Formula  Space group  Theory  Remark  Theoretical E$_g$ [eV]  lab value
Cd3Te2Se  Cmc21  G0W0 with spin-orbit coupling  -  1.58  -
HfRhGe$_2$  Pbam, no. 55  DFT (r2SCAN)  -  0.00  -
Hg$_3$BeTe$_4$  I$\bar{4}$2m, no. 121  G0W0 with spin-orbit coupling  -  0.65  -
CsAuSiS$_3$  C2/m, no. 12  hybrid DFT (HSE06)  -  2.86  -
Nd$_3$NS$_3$  Pnma, no. 62  GW (G₀W₀@r²SCAN)  4f levels left out  2.29  -
La$_7$CrTi$_8$Sb$_8$O$_{48}$  P312, no. 149  r²SCANh  -  3.66  -
HfTi$_2$O$_6$  C2/m, no. 12  hybrid DFT (HSE06)  -  4.69  -
HoTeI  Pmmn, no. 59  hybrid DFT (HSE06)  4f levels left out  2.01  -
Ag$_3$Au$_7$  C2/m, no. 12  DFT (r2SCAN)  -  0.00  -
Zr$_6$O$_{11}$  Pmm2, no. 25  DFT (r2SCAN)  -  0.68  -
As$_2$TeSe$_2$  C2/m, no. 12  G0W0 with spin-orbit coupling  -  0.97  As2TeSe2 (amorphous): optical gap 1.0 eV (298 K, glass; edge at 15% transmission, 0.178 cm thick (absorption about 8 cm-1), optical transmission)
DyClF$_2$  Cmcm, no. 63  optB86b-vdW  4f levels left out  5.14  -
K$_3$BiO$_3$  I$\bar{4}$3m, no. 217  DD-r²SCANH with spin-orbit coupling  -  5.35  -
chalcopyrite BeSnAs2  I-42d  hybrid DFT (HSE06)  -  1.32  -
ZrTi$_2$N$_4$  Pnma, no. 62  hybrid DFT (HSE06)  -  0.62  -
SrCa$_3$Hf$_4$O$_{12}$  Pm, no. 6  hybrid DFT (HSE06)  -  6.07  -
Mg$_2$Sn$_2$AsP$_3$  C2, no. 5  hybrid DFT (HSE06)  -  1.88  -
CuZn$_2$(BC$_4$N$_4$)$_3$(CN)$_4$  Cm, no. 8  hybrid DFT (HSE06)  -  4.24  -
HoVO4  I41/a  hybrid DFT (HSE06)  4f levels left out  4.32  HoVO4 (I41/amd): band gap 3.79 eV (optical absorption)
Li2GeVO5  P4/nmm  r²SCAN+rVV10  -  1.48  -
SrMg$_2$Ga$_2$N$_4$  Cm, no. 8  hybrid DFT (HSE06)  -  3.01  -
GeSb$_{12}$O$_{20}$  I23, no. 197  hybrid DFT (HSE06)  -  3.32  -
Cu$_8$Mg$_4$Ge$_4$NTe$_{15}$  Cm, no. 8  HSEsol  -  0.00  -
chalcopyrite BeSiAs$_2$  -  DD-r²SCANH with spin-orbit coupling  -  1.67  -